PET-MAD-S 1.6 (machine-learned potential) predicts that InAlPSb in P3m1, No. 156 (-2% equibiaxial strain in (11-20)) has a volume per atom of 26.6 A^3/atom.

PBE predicts that HoCoIn in Pnma, No. 62 has a volume per atom of 19.9 A^3/atom.

rigid-ion Morse (force field) predicts that GeSi<sub>2</sub>O<sub>6</sub> in C2, No. 5 (-0.75% equibiaxial strain in (100)) has a volume per atom of 13.6 A^3/atom.

PBEsol gives Sc<sub>3</sub>RuIr<sub>2</sub>P<sub>3</sub> in Amm2, No. 38 (-1% equibiaxial strain in (010)) a volume per atom of 14.5 A^3/atom.

PET-OMAD-S (machine-learned potential) gives Ag3NbSe4 in P-43m a volume per atom of 28.2 A^3/atom.

LDA predicts that WTiO<sub>4</sub> in Cmmm, No. 65 has a volume per atom of 10.5 A^3/atom.

PET-OMat-S (machine-learned potential) predicts that In2NP in P3m1 has a volume per atom of 21.0 A^3/atom.

LDA predicts that RhPtAl2 in P4/mmm has a volume per atom of 13.5 A^3/atom.

MACE-MPA-0 (machine-learned potential) gives TaMo in R-3m, No. 166 a volume per atom of 17.1 A^3/atom.

LDA gives HfTi2VO8 in P2 (+2% uniaxial strain along [010]) a volume per atom of 11.5 A^3/atom.

PBE predicts that Ga<sub>3</sub>P<sub>2</sub>As in Cc, No. 9 has a volume per atom of 22.1 A^3/atom.

PBE predicts that BaCaHf<sub>2</sub>O<sub>6</sub> in P4/mmm, No. 123 has a volume per atom of 14.4 A^3/atom.

PBE gives ordered Ge<sub>0.625</sub>Si<sub>0.375</sub> in Cm, No. 8 (uniaxially strained by -2% along [010]) a volume per atom of 22.2 A^3/atom.

PET-OMat-S (machine-learned potential) predicts that NaNi<sub>4</sub>Sb<sub>12</sub> in Im-3, No. 204 has a volume per atom of 23.5 A^3/atom.

PBEsol predicts that C15 NbCr<sub>2</sub> in Fd-3m, No. 227 has a volume per atom of 13.5 A^3/atom. Measurements on NbCr2 (Fd-3m) find a volume of 14.13 Å³/atom (diffraction).

r²SCAN predicts that vysotskite (palladium monosulfide) (at 12 GPa) has a volume per atom of 16.1 A^3/atom. As measured, PdS (P42/m) at ambient pressure has a volume of 17.07 Å³/atom (diffraction).

PBE+D3(BJ) gives ordered In<sub>0.875</sub>Al<sub>0.125</sub>P in P-42m, No. 111 a volume per atom of 25.2 A^3/atom.

MACE-MPA-0 (machine-learned potential) gives BaTaNb<sub>2</sub>O<sub>6</sub> in Amm2, No. 38 a volume per atom of 13.7 A^3/atom.

PBE+D3(BJ) gives ordered PtS<sub>0.5</sub>Se<sub>1.5</sub> in P2/m, No. 10 (uniaxially strained by -3% along [010]) a volume per atom of 19.1 A^3/atom.

rev-vdW-DF2 gives NbWVSi<sub>6</sub> in Fmm2, No. 42 a volume per atom of 13.9 A^3/atom.

PBEsol gives Bi3AlSc2 in P-6m2, No. 187 a volume per atom of 26.6 A^3/atom.

rigid-ion Morse (force field) predicts that alpha-quartz germanium(IV) oxide has a volume per atom of 16.6 A^3/atom. When GeO2 (P3121) is measured, the volume is 13.53 Å³/atom (diffraction).

LDA predicts that PbGeTe<sub>2</sub> in R3m, No. 160 has a volume per atom of 28.5 A^3/atom.

r²SCAN predicts that RuCo in P3m1 (-2% biaxial strain in the (0001) plane) (remark: doubtful) has a volume per atom of 12.0 A^3/atom.